## LiMgCo2H6 in P4/mmm
r2SCAN results
atomic volume: 7 Å³ per atom

## RbYTe5 in P4bm, #100
r2SCAN+rVV10 results
atomic volume: 35 Å³ per atom

## LiBiO2 in Ibam, #72
r2SCANh results
atomic volume: 15 Å³ per atom
lab value: volume 14.51 Å³/atom (diffraction)

## CuIrS3 in Cmc21
r2SCAN results
atomic volume: 16 Å³ per atom

## K2ThO3 in C2/c, #15
r2SCAN results
atomic volume: 19 Å³ per atom

## Li2InGaTe4 in I-42m, #121
HSEsol results
atomic volume: 30 Å³ per atom

## Ca3Sb2 (tricalcium diantimonide) in I-4, #82, no spin
r2SCAN+rVV10 results
atomic volume: 31 Å³ per atom

## Na2Bi2Al3F17 in C2/m
r2SCAN results
atomic volume: 13 Å³ per atom

## NaNiGe in P213
r2SCAN results
atomic volume: 20 Å³ per atom

## MnFe2P2 in I4/mmm, #139
PBE results
atomic volume: 12 Å³ per atom

## Co2VN3 in Cmc21, #36
r2SCAN results
atomic volume: 11 Å³ per atom

## PbGeTe2 in Cm, #8
r2SCAN+rVV10 results
atomic volume: 31 Å³ per atom

## Ag2SiF6 (silver fluosilicate) in P-3m1, #164
r2SCAN results
atomic volume: 12 Å³ per atom

## MnCrOCl5 in P1, #1
r2SCAN+rVV10 results
atomic volume: 21 Å³ per atom

## CdFeF4 in P2/c, #13
r2SCAN+U results
atomic volume: 13 Å³ per atom

## PbO (plumbous oxide) in P4/nmm, #129
r2SCAN+U results
atomic volume: 21 Å³ per atom
lab value: volume 19.84 Å³/atom (diffraction)